crystal & symmetry & case & theory & remark & result & experimental value \\
\hline
c-boron arsenide & - & (1 1 0) face, d_slab = 5.1 Å & PBEsol & - & work function 5.5 eV & - \\
potassium yttrium tetrafluoride & No. 166 & (11-20) face, d_slab = 10.1 Å & PBE0 & - & computed smallest direct gap 8.939 eV & - \\
monoclinic hafnia & - & (0 0 1) face, d_slab = 10.5 Å & HSE06@PBE & - & computed band gap 6.1 eV & bulk HfO2 (monoclinic, P21/c): band gap 5.8 eV \\
SnGe5N8 & Pm & - & HSE03 & - & computed widest gap near the Fermi level 2.773 eV; computed gap between filled and empty levels 2.773 eV & - \\
WMo3Se2Te6 & - & neutral antisite tungsten on the tellurium sublattice (site 3 of 6) in a sheet, relative to the pure elements, supercell of 24 atoms & PET-OMat-S (machine-learned potential) & doubtful: it includes the strain energy of another functional's geometry & formation energy 3.7 eV & - \\
δ-tungsten mononitride & No. 187 & (11-20) face, d_slab = 7.2 Å & LDA & - & computed band gap 0.0 eV & - \\
PtNi3Si4 & No. 146 & germanium-on-silicon substitution (next to 6 Ni, 1 Pt and 6 Si), Ge doping level: 12.5% & LDA & - & lattice constant a 6.508 Å; lattice constant c 7.861 Å; mean distance from the doped site to its 13 nearest neighbours 2.697 Å; change in volume per atom 1.526 % & - \\
PbSiC2 & No. 115 & aluminum-on-silicon substitution, 1-in-8 replacement & PBE & - & substitution energy 0.4 eV & - \\
AlBP2 & - & sheet & PBEsol & - & ionization energy 5.3 eV & - \\
Sc2InAlO6 & No. 146 & neutral missing aluminum atom, 40 atoms/cell & PBEsol & - & net spin moment of the cell 3 μB; largest spin moment on one atom 0.320 μB & - \\
AuInSn & No. 12 & - & PBE & - & shortest distance between two atoms 2.858 Å & - \\
SrGa2H2 & No. 164 & neutral missing gallium atom, 30 atoms/cell & PBE & - & density of states within about 0.4 eV of the Fermi level 0.166 states/eV per atom & - \\
WCr2Si6 & No. 21 & - & PBEsol & without LO-TO splitting & highest zone-center phonon 477 cm⁻¹ & - \\
Sb4Se3SI4 & Pm & - & HSE06 & - & computed band gap 1.9 eV & - \\
rock-salt SrTe & Fm-3m & (110) surface, 11.7 Å film & HSEsol & - & ionization energy 4.6 eV & - \\
C40 vanadium disilicide & - & (0001) face, d_slab = 6.3 Å & r2SCAN & doubtful: it includes the strain energy of another functional's geometry & surface energy 2.1 J/m² & - \\
α-germanium selenide & - & nanosheet, 2 monolayers & r2SCAN & - & electron affinity 3.5 eV & GeSe (Pnma): electron affinity 4.27 eV (ionisation energy less the band gap) \\
rock-salt SnTe & Fm-3m & neutral Li interstitial, 32-atom cell, Sn-rich & r2SCAN & - & formation energy -0.2 eV & - \\
Fe2CoNi & No. 123 & (1 1 0) face, d_slab = 5.1 Å & vdW-DF-C09 & - & work function 4.6 eV & - \\
In3GaO6 & R3 & Sn substituting for In (site 3 of 3), 1 in 12 & LDA & doubtful: it includes the strain energy of another functional's geometry & substitution energy 0.4 eV & - \\
delta-GaSe & P63mc & sheet, 4 layers & r²SCAN+D3(BJ) & - & computed band gap 1.7 eV & GaSe (P63mc): band gap 3.5 eV (film, 1 layer, 77 K, scanning tunnelling spectroscopy) \\
GdRuPdSi2 & No. 119 & - & PBE & - & density of states within about 0.2 eV of the Fermi level 0.499 states/eV per atom; spin polarisation near the Fermi level -4.66 %; shear modulus (Hill average) 83.65 GPa; Young's modulus (Hill average) 209.9 GPa; elastic constant C11 234.0 GPa; elastic constant C12 107.9 GPa & - \\
Na4Cl3Br & No. 71 & magnesium-on-sodium substitution (site 1 of 3), doped with 25% magnesium and biaxially strained by -0.75% in the (100) plane & PBEsol & doubtful & net spin moment of the cell 0.113 μB; largest spin moment on one atom 0.019 μB & - \\
ReAg2Cl6 & No. 148 & nanosheet, 2 monolayers & rev-vdW-DF2 & - & mean distance to the nearest neighbour 2.414 Å; height between the outermost atoms 8.361 Å; mean spacing of the layers 5.470 Å & - \\